Task: estimate the r2SCAN result for CaNi2Pd2Ga6 (space group Amm2).
Answer: formation energy per atom -0.51 eV atom⁻¹

Q: What does PBEsol give for Ag substituting for Cu in MgCuIn4 (space group I4/mcm) (1 in 4)?
A: The substitution energy E_sub is -0.23 eV.

Task: estimate the r2SCAN result for Sc3ZrO6 (space group P2_1/m).
Answer: unit-cell parameter a 8.510 Å, lattice constant b 3.115 Å and length of lattice vector c 8.733 Å

Q: What does r2SCAN give for a 2D form of Hf3S4Se2?
A: The valence band maximum below the vacuum level is 6.35 eV.

Task: estimate the HSE06 result for a neutral Ca-on-Ga antisite in CaIn6Ga (space group P4/mmm) (32-atom cell).
Answer: DOS within ~0.4 eV of E_F 0.392 states/eV per atom

Q: What does PBEsol give for Mg3InLa2PtLi (space group Cm)?
A: The atomic volume is 23.6 Å³/atom.

Q: What does HSE12 give for substitutional silver on the gold site in Au2Cu13 (space group P-1) (1-in-4 replacement)?
A: The DOS within ~0.4 eV of E_F is 0.220 states/eV per atom.

Q: What does r2SCAN+SOC give for a (110)-oriented surface of Sc2RuPd (space group P4/mmm) (d_slab = 6.8 Å)?
A: The DOS within ~0.2 eV of E_F is 0.684 states/eV per atom.

Task: estimate the optB88-vdW result for TaW2MoSe8 (space group Cm).
Answer: DOS within ~0.4 eV of E_F 0.280 states/eV per atom

Q: What does MACE-MPA-0 (machine-learned potential) give for a neutral Te vacancy (site 3 of 3) in Hg3Zn2Se2Te3 (space group Cm) (30-atom cell, from the pure elements)?
A: The defect formation enthalpy ΔH_f is 1.30 eV.

Q: What does rMS-RPBEl give for HfTaB4 (space group P6/mmm) (remark: doubtful: it includes the strain energy of another functional's geometry)?
A: The formation energy per atom is -0.85 eV atom⁻¹.

Task: estimate the HSE06 result for a (100) thin film of Ca2Ni2Ge (around 9 Å in thickness, indices relative to the ordered structure's axes).
Answer: calculated band gap E_g 0.00 eV

Q: What does revTPSS give for Bi substituting for Si in alpha-quartz SiO2 (space group P3221) (1 in 9)?
A: The calculated largest eigenvalue gap in the neighborhood of the Fermi level is 4.281 eV and the calculated ε(lowest unoccupied) − ε(highest occupied) is 0.675 eV.
As measured, undoped SiO2 (quartz, P3121) has a band gap of 9.0 eV (approximate).

Task: estimate the B3PW91 result for Y2ZnGeN4 (space group Pm).
Answer: calculated largest eigenvalue gap in the neighborhood of the Fermi level 2.129 eV and calculated ε(lowest unoccupied) − ε(highest occupied) 2.129 eV

Q: What does r2SCAN give for a (010)-oriented surface of RuCo5Al6 (space group Cmmm) (d_slab = 18.1 Å)?
A: The DOS within ~0.2 eV of E_F is 0.397 states/eV per atom.

Q: What does LDA give for a (001) thin film of ZrTiSi (~7 Å thick, indexed on the ordered crystal's axes, outermost Zr replaced by Hf)?
A: The electron work function is 3.65 eV.

Task: estimate the r2SCAN-L result for Pd3Au2Mg (space group Cmmm).
Answer: DOS within ~0.4 eV of E_F 0.423 states/eV per atom

Task: estimate the HSE06 result for a neutral tellurium antisite on the selenium site in W3MoSe2Te6 (space group P-6m2) (36-atom simulation cell).
Answer: calculated largest eigenvalue gap in the neighborhood of the Fermi level 0.885 eV and calculated ε(lowest unoccupied) − ε(highest occupied) 0.885 eV

Task: estimate the HSE06 result for substitutional lead on the lithium site (site 2 of 5) in Li4WO5 (space group P-1) (1-in-16 replacement).
Answer: calculated largest eigenvalue gap in the neighborhood of the Fermi level 3.406 eV, calculated ε(lowest unoccupied) − ε(highest occupied) 0.000 eV, total spin moment m_s of the cell 1 μB and highest spin moment of any atom 0.144 μB
In experiments on undoped Li4WO5 (P-1), the optical gap is 4.12 eV (powder, absorption onset in UV-Vis diffuse reflectance).

Q: What does r2SCAN give for a neutral rhodium antisite on the magnesium site in SrMgRh2Ge2 (space group P4mm) (24-atom supercell, referenced to the pure elements)?
A: The defect formation enthalpy ΔH_f is 0.71 eV.

Q: What does LDA give for a (11-20)-oriented surface of TiMnSb (space group P6_3/mmc) (d_slab = 6.7 Å) (remark: doubtful)?
A: The net magnetization is 0.87 μB/atom.

Q: What does PBEsol give for a (010)-oriented surface of PdSe2 (space group Pa-3) (d_slab = 6.0 Å) (remark: doubtful)?
A: The electron work function is 5.06 eV.
In experiments on PdSe2 (puckered pentagonal layered, Pbca), the work function is 4.88 eV (film, 20 layers, Kelvin probe force microscopy).

Q: What does r2SCAN give for In4Al4P7As (space group P2)?
A: The calculated largest eigenvalue gap in the neighborhood of the Fermi level is 1.774 eV and the calculated ε(lowest unoccupied) − ε(highest occupied) is 1.774 eV.

Task: estimate the HSEsol result for RbScHgBr6 (space group P312).
Answer: calculated smallest valence-to-conduction band gap at the same k-point 3.119 eV

Q: What does HISS give for a (001)-oriented surface of MnPt6Ni5 (space group P2/m) (d_slab = 6.5 Å) (remark: doubtful: the cells may be in different spin or electronic states, so their differences needn't come from the stated change)?
A: The electron work function is 4.76 eV.

Task: estimate the PET-OMAD-S (machine-learned potential) result for substitutional niobium on the tantalum site in Ta2WN3 (space group P31m) (1-in-12 replacement).
Answer: substitution energy E_sub 0.04 eV

Task: estimate the r2SCAN result for Ni7Sn (space group P-6m2).
Answer: unit-cell parameter a 5.090 Å and length of lattice vector c 4.144 Å

Task: estimate the HSE06+D3(BJ) result for a sheet of Zr2SeTe3 (space group Pm) (1 layer).
Answer: calculated band gap E_g 0.00 eV

Task: estimate the MACE-MPA-0 (machine-learned potential) result for a neutral oxygen interstitial in Cs2ZrO3 (space group Cmcm) (36-atom supercell, referenced to the pure elements).
Answer: defect formation enthalpy ΔH_f -0.39 eV

Q: What does LDA give for a (010)-oriented surface of CsInBr3 (space group P-1) (d_slab = 7.5 Å)?
A: The valence band maximum below the vacuum level is 5.88 eV.

Task: estimate the BLYP result for a (101)-oriented surface of MoCo3Al2 (space group P4/mmm) (d_slab = 7.9 Å).
Answer: electron work function 3.52 eV

Task: estimate the HSE06 result for the (010) surface of NbW (space group Cmmm) (9.1 Å film).
Answer: electron work function 4.79 eV